Simulation summary

According to rev-vdW-DF2, BiSe$_4$Te (P2/m) has a density of 6.64 g/cm³ and a DOS at the Fermi level of 0.481 per eV per atom. According to Boltzmann equation in r²SCAN+rVV10, Na$_2$O$_9$Sn$_4$ (P$\bar{3}$c1) has a r2SCAN BTE coherent share of κ$_{lat}$ at 300 K of 4.47 %, a lattice thermal conductivity anisotropy ratio κ$_{max}$/κ$_{min}$ at 300 K (BTE, r2SCAN) of 1.03, a lattice thermal conductivity along the least conductive direction at 300 K (BTE, r2SCAN) of 9.44 W/(m K), a mean relative phonon linewidth at 300 K (BTE, r2SCAN) of 1.56 % and a mean phonon thermal conductivity κ$_{ph}$ at 300 K calculated using r2SCAN with van der Waals corrections of 9.64 W/(m K). According to r²SCAN+U, tetragonal spinel copper(II) chromite has a r2SCAN+U BTE phonon MFP at 50% thermal conductivity accumulation at 300 K of 18.1 nm, a four-phonon contribution to the total scattering rate of heat-carrying phonons at 300 K (BTE, r2SCAN+U) of 16.1 % and a r2SCAN+U isotope effect P = κ$_{pure}$/κ$_{nat}$ − 1 on the lattice thermal conductivity at 300 K of 0.52 %. At the GGA-PBEsol level, the (331) face of cobalt mononitride (CoN) (F$\bar{4}$3m) (no spin) shows a surface energy σ of 1.5 J/m². At the the Bethe-Salpeter equation (on r²SCAN's bands) level, lithium hexafluoroarsenate(V) (LiAsF$_6$) (R$\bar{3}$) (gap: HSE06) shows a BSE binding energy of the lowest singlet exciton of 3.525 eV, a first bright exciton energy above S$_1$ of 652 meV, an energy spacing from the lowest singlet exciton (S$_1$) to the first nondark one of 652 meV, a total oscillator strength per unit volume of the lowest-energy bright exciton of 0.11 per nm³, a first bright exciton's oscillator strength in its most strongly absorbed polarisation of 0.2 per nm³ and an energy of the lowest singlet exciton relative to the lowest triplet of 443.0 meV. According to r²SCAN, NTa$_2$Zr (I4/mmm) has an average volume per atom of 16 Å3/atom. According to r²SCAN, Ti4NbN4 (I4/m) has an intraband plasma energy at the r2SCAN level of 3.73 eV, a 300 K resistivity of 8-nm-wide square nanowires calculated with the r²SCAN functional of 44.9 micro-ohm cm, a r2SCAN electron-phonon resistivity at 77 K in the Ziman approximation of 2.81 micro-ohm cm, a Drude relaxation time at 300 K (r2SCAN) of 9.1 fs, a phonon-limited temperature coefficient of resistivity α (r2SCAN, 300 K) of 0.451 % per K and a maximum-to-minimum directional resistivity ratio from the r²SCAN functional of 2.02. According to r²SCAN, the (101) face of Ge$_3$Sr$_2$ (Cmcm) has a surface energy σ of 0.5 J/m². At the Boltzmann equation in r²SCAN level, NaGe3P3 (Pmc21) shows a r2SCAN BTE coherent share of κ$_{lat}$ at 300 K of 2.41 %, a maximum-to-minimum directional phonon thermal conductivity ratio at 300 K from the r²SCAN functional of 12.55, a lowest directional κ$_L$ at 300 K (r2SCAN) of 0.80 W/(m K), an average frequency-normalised phonon broadening at 300 K at the r2SCAN level of 1.1 % and an isotropic average of the lattice thermal conductivity tensor at 300 K (Boltzmann transport, r2SCAN meta-GGA) of 4.30 W/(m K). According to Ziman's formula (on r²SCAN's electron-phonon coupling, with PBEsol's spin-orbit correction), Hf2AlSi (Amm2) has a temperature coefficient of the phonon-limited resistivity at 300 K of 0.373 % per K. Experiment gives GeO6Te2 (P21/c) a volume of 14.81 Å³/atom (293 K, diffraction). According to HSE, GeO$_6$Te$_2$ (P2$_1$/c) has an average volume per atom of 15 Å3/atom. At the r²SCAN level, the (100) face of BaCu$_2$S$_2$ (I4$_1$/amd) shows a surface energy σ of 0.4 J/m². At the r²SCAN level, Sc$_6$Se$_5$ (P$\bar{3}$m1) shows an average volume per atom of 21 Å3/atom. At the r²SCAN level, Ag$_6$F$_{12}$V (R$\bar{3}$) shows a ΔE$_f$ of -1.8 eV per atom. At the Boltzmann equation in the hybrid HSE06 level, Mg2ZnS3 (Cmc21) (temperature: 300, grain: 20) shows a HSE06-BTE ⟨κ$_l$⟩ at 300 K of 14.14 W/(m K), a lowest directional lattice thermal conductivity at 300 K from the Boltzmann transport equation with HSE06 of 12.89 W/(m K), a max/min LTC anisotropy at 300 K (DFT-HSE06 + BTE) of 1.23, an average phonon broadening relative to mode frequency at 300 K from the BTE with the HSE06 hybrid functional of 0.88 %, a relative coherence contribution to the lattice thermal conductivity at 300 K (BTE, HSE06) of 1.20 % and an average lattice thermal conductivity at 300 K for a grain size of 20 nm (HSE06) of 3.71 W/(m K). At the Boltzmann equation in r²SCAN level, Cr$_3$Mg$_2$S$_8$Sc (R$\bar{3}$m) (remark: without scattering by spins) shows a lattice thermal conductivity anisotropy ratio κ$_{max}$/κ$_{min}$ at 300 K (BTE, r2SCAN) of 1.02, a lattice thermal conductivity along the least conductive direction at 300 K (BTE, r2SCAN) of 15.15 W/(m K) and a directionally averaged lattice contribution to the thermal conductivity at 300 K (DFT, r2SCAN) of 15.23 W/(m K). According to HSE06 with spin-orbit coupling where it matters, at 300 K, Cu$_2$GeS$_2$Te$_2$Zn (C2) has an n-type DOS effective mass m$_d$* at the HSE06 level of 0.25 m_0. At the r²SCAN level, Fe$_5$Ga$_2$Si (P4/mmm) shows a total magnetic moment per atom of 1.5 Bohr magnetons per atom. At the r²SCAN level, the (10$\bar{1}$7) face of HfTaW$_3$Zr (R3m) shows a surface energy σ of 3.1 J/m². According to Meep, on r²SCAN, CuV$_2$ (I4/mmm) (gap: HSE06, wavelength: 365, period: 100, width: 30, height: 150) has a wire grid polarizer contrast ratio at 365 nm of 34.2 dB and a wire-grid polarizer transmittance at 365 nm of 67 %. According to r²SCAN, Zr2BN (Cmcm) has a r2SCAN Fermi-surface spread of the superconducting gap Δ$_k$, including any spin-orbit correction of 113 %, an intrinsic London penetration depth from r²SCAN, with any correction for spin-orbit coupling of 62 nm, an intrinsic coherence length ξ$_0$ of 476 nm, a λ⟨ω²⟩ (r2SCAN, with any SOC correction) of 740 meV² and a logarithmic average phonon frequency ω$_{log}$ in r2SCAN, including any spin-orbit correction of 30.2 meV. According to HSE, MgMo3S4 (P-1) has a Δn at 248 nm (HSE06 bands) of 0.275 and an index of refraction at λ = 248 nm (HSE06) of 2.68. At the r²SCAN+rVV10 level, the (021) face of BNbTa (Cmcm) shows an E$_{vac}$ − E$_F$ of 4.1 eV. According to r²SCAN, Br$_5$Cs$_3$Fe (I4/mcm) (remark: the magnetic order is undecided) has a total magnetic moment per atom of 0.4 Bohr magnetons per atom. At the r²SCAN level, Lu2C (R-3m) shows a ρλ product of 27.3 10⁻¹⁶ Ω m², a minimum ρλ over the transport axes of 20.2 10⁻¹⁶ Ω m², a ρλ figure of merit along the least favorable axis of 93.6 10⁻¹⁶ Ω m² and a current spin polarization P (majority minus minority) of -24 %. According to r²SCAN, the (11$\bar{2}$0) face of Hg$_2$MnTh$_6$ (P$\bar{6}$2m) has a surface energy σ of 1.0 J/m². At the r²SCAN level, NbScSi (Pnma) shows a ΔE$_f$ of -0.6 eV per atom. According to the Boltzmann equation for a metal (on r²SCAN's electron-phonon coupling, with PBEsol's spin-orbit correction), NiSb2 (Pnnm) has a r2SCAN electron mean free path at 300 K, including any spin-orbit correction of 11.8 nm, a phonon-limited electrical resistivity at 300 K of 15.15 micro-ohm cm, a r2SCAN resistivity of a square wire of width 8 nm at 300 K, including any spin-orbit correction of 27.1 micro-ohm cm, a Drude relaxation time at 300 K (r2SCAN, with any spin-orbit correction) of 15.1 fs, a ρ$_{max}$/ρ$_{min}$ over directions (r2SCAN, SOC-corrected where applicable) of 1.29 and a lowest principal value of ρ$_e$-ph at 300 K from r2SCAN with any correction for spin-orbit interaction of 13.06 micro-ohm cm. Experimentally, Bi2Ti4O11 (C2/m) has a volume of 12.24 Å³/atom (diffraction). At the HSE level, Bi2Ti4O11 (C2/m) shows an average volume per atom of 12 Å3/atom. At the r²SCAN level, the (010) face of AlN$_2$Sc (Pmc2$_1$) shows a surface energy σ of 1.8 J/m². At the r²SCAN level, BaMgO$_2$ (P3$_1$21) (remark: without LO-TO splitting) shows a highest-frequency Γ mode without LO–TO splitting of 637 1/cm. At the r²SCAN+U level, CrO$_6$SbTi (P4$_2$nm) shows a maximum longitudinal piezoelectric coefficient d$_{33}$ of 1.9 pC/N, a maximum longitudinal piezoelectric constant e$_{33}$ of 0.54 C m⁻², a maximum e$_{31}$,f of 0.60 C m⁻², a hydrostatic piezoelectric coefficient d$_h$ of 1.6 pC/N, a lowest principal piezoelectric d coefficient (E ∥ polar axis) of -1.3 pC/N and a largest shear piezoelectric strain constant of 4.1 pC/N.